How well do first-principles methods describe rock-salt RbF?

### Lattice constant a
| source | value | notes |
|---|---|---|
| LDA | 5.464 Å | calculated |
| r2SCAN | 5.636 Å | calculated |
| r2SCAN+D3 | 5.603 Å | calculated |
| BEEF-vdW | 5.83 Å | calculated |
| revPBE | 5.891 Å | calculated |
| PBEsol | 5.609 Å | calculated |
| BLYP | 5.805 Å | calculated |
| PBE0 | 5.686 Å | calculated |
| LAK | 5.597 Å | calculated |
| optB86b-vdW | 5.635 Å | calculated |
| HSE06 | 5.691 Å | calculated |
| rev-vdW-DF2 | 5.646 Å | calculated |
| PBE | 5.741 Å | calculated |
| r2SCAN0 | 5.613 Å | calculated |
| measured | 5.652 Å | fcc, 298 K |
| measured | 5.63 Å | NaCl structure, x-ray diffraction |
| measured | 5.651 Å | rock-salt |

### Transverse speed of sound
| source | value | notes |
|---|---|---|
| LDA | 1.975 km/s | calculated |
| PBEsol | 1.917 km/s | calculated |
| vdW-DF2 | 2.02 km/s | calculated |
| revPBE | 1.82 km/s | calculated |
| PET-OMAD-S (machine-learned potential) | 1.949 km/s | calculated |
| r2SCAN+rVV10 | 1.91 km/s | calculated |
| AM05 | 1.91 km/s | calculated |
| RPBE | 1.81 km/s | calculated |
| PBE | 1.904 km/s | calculated |
| vdW-DF-cx | 1.93 km/s | calculated |
| MS2 | 1.93 km/s | calculated |
| r2SCAN | 1.91 km/s | calculated |
| r2SCAN+D4 | 1.91 km/s | calculated |
| PBE+D3(BJ) | 1.923 km/s | calculated |
| measured | 1.828 km/s | rock salt, 295 K, Hill average of single-crystal constants, ultrasonic pulse |
| measured | 1.82 km/s | rock salt, polycrystal |

### Cohesive energy
| source | value | notes |
|---|---|---|
| r2SCAN | 3.68 eV/atom | calculated |
| AFQMC, on the r2SCAN structure | 3.76 eV/atom | calculated |
| r2SCAN+rVV10 | 3.78 eV/atom | calculated |
| PBE | 3.62 eV/atom | calculated |
| diffusion Monte Carlo, on the r2SCAN structure | 3.7 eV/atom | calculated |
| measured | 3.55 eV per atom | - |
| measured | 169.8 kcal/mol, or 3.682 eV per atom | - |

### Longitudinal speed of sound
| source | value | notes |
|---|---|---|
| AM05 | 3.35 km/s | calculated |
| PBE+D3(BJ) | 3.479 km/s | calculated |
| PBEsol | 3.504 km/s | calculated |
| PBE | 3.415 km/s | calculated |
| rVV10 | 3.67 km/s | calculated |
| optB86b-vdW | 3.56 km/s | calculated |
| MS2 | 3.52 km/s | calculated |
| LDA | 3.771 km/s | calculated |
| r2SCAN+D3 | 3.61 km/s | calculated |
| revPBE | 3.17 km/s | calculated |
| SCAN | 3.633 km/s | calculated |
| RPBE | 3.17 km/s | calculated |
| r2SCAN | 3.56 km/s | calculated |
| revPBE+D3 | 3.33 km/s | calculated |
| measured | 3.42 km/s | rock salt, polycrystal |
| measured | 3.416 km/s | rock salt, 295 K, Hill average of single-crystal constants, ultrasonic pulse |

### Static dielectric constant
| source | value | notes |
|---|---|---|
| B3LYP | 6.92 | calculated |
| r2SCAN | 6.1 | calculated |
| PBEsol | 6.962 | calculated |
| PBE0 | 6.96 | calculated |
| PBE | 7.315 | calculated |
| HSEsol | 6.58 | calculated |
| HSE06 | 6.97 | calculated |
| LDA | 6.139 | calculated |
| revPBE+D3 | 7.18 | calculated |
| revPBE | 9.137 | calculated |
| BLYP | 7.53 | calculated |
| r2SCAN0 | 5.98 | calculated |
| PBEsol+D3(BJ) | 6.237 | calculated |
| r2SCANh | 6.02 | calculated |
| measured | 6.5 | table mostly at 300 K |

### Volume
| source | value | notes |
|---|---|---|
| vdW-DF2 | 23.54 Å³/atom | calculated |
| SevenNet-0 (machine-learned potential) | 23.48 Å³/atom | calculated |
| LDA | 20.39 Å³/atom | calculated |
| the RPA on the volume (on PBEsol's orbitals) | 22.28 Å³/atom | calculated |
| HSE06 | 23.03 Å³/atom | calculated |
| r2SCAN | 22.38 Å³/atom | calculated |
| PBE0 | 22.98 Å³/atom | calculated |
| r2SCAN+U | 22.38 Å³/atom | calculated |
| r2SCAN+D3 | 21.99 Å³/atom | calculated |
| PBEsol | 22.06 Å³/atom | calculated |
| PET-MAD-S 1.6+D3(BJ) (machine-learned potential) | 21.86 Å³/atom | calculated |
| PBE | 23.66 Å³/atom | calculated |
| revPBE | 25.54 Å³/atom | calculated |
| r2SCANh | 22.23 Å³/atom | calculated |
| measured | 22.43 Å³/atom | diffraction |